Calculated properties

* WPtHg [#129]: r²SCAN (remark: without LO-TO splitting) highest optical phonon frequency at Γ 213 1/cm
* Ti3Co2Ag3 [P-62m], on the lattice of Ti3Co2Cu3: r²SCAN (remark: without LO-TO splitting) highest optical phonon frequency at Γ 314 1/cm
* CdHgO2 [R-3m]: PBEsol (remark: without LO-TO splitting) highest optical phonon frequency at Γ 634 1/cm
* InGaAlAs₃ [#25]: PBEsol (remark: without LO-TO splitting) highest optical phonon frequency at Γ 359 1/cm
* B2 CoAl: PET-MAD-S 1.6 (machine-learned potential) (remark: without LO-TO splitting) highest optical phonon frequency at Γ 354 1/cm
* CuIn₃Sb₂Te₂ [#115]: PBEsol (remark: without LO-TO splitting) highest optical phonon frequency at Γ 182 1/cm
* Ga₄Se₃S [#8]: rVV10 (remark: without LO-TO splitting) highest optical phonon frequency at Γ 304 1/cm [experimental value: Ga4Se3S (alloy, P-6m2): highest zone-centre phonon = 324.9 cm⁻¹ (300 K, Raman scattering)]
* KBiSe₂ [#160]: LDA (remark: without LO-TO splitting) highest optical phonon frequency at Γ 163 1/cm
* PdNiGe [#129]: PET-OMat-S (machine-learned potential) (remark: without LO-TO splitting) highest optical phonon frequency at Γ 283 1/cm
* Hf₄Cr [#87]: HSE06 (remark: without LO-TO splitting) highest optical phonon frequency at Γ 244 1/cm
* Co2PtNi [I4/mmm], -3% biaxial strain in the (100) plane, other dimensions held: PBEsol (remark: without LO-TO splitting) highest optical phonon frequency at Γ 288 1/cm
* Cd2PbS2Te [P3m1]: PBEsol (remark: without LO-TO splitting) highest optical phonon frequency at Γ 277 1/cm
* Ag₂HgGeS₃Te [#8], +1.5% biaxial strain in the (001) plane: r²SCAN (remark: without LO-TO splitting) highest optical phonon frequency at Γ 359 1/cm
* TiAu₄ [#87], +2.4% biaxial strain in the (110) plane, other dimensions held: PBEsol (remark: without LO-TO splitting) highest optical phonon frequency at Γ 185 1/cm
* InAl2PAs2 [I-4m2], -3% uniaxial strain along [110]: r²SCAN (remark: without LO-TO splitting) highest optical phonon frequency at Γ 412 1/cm
* Pb₄GeS₃Se₂ [#107]: LDA (remark: without LO-TO splitting) highest optical phonon frequency at Γ 236 1/cm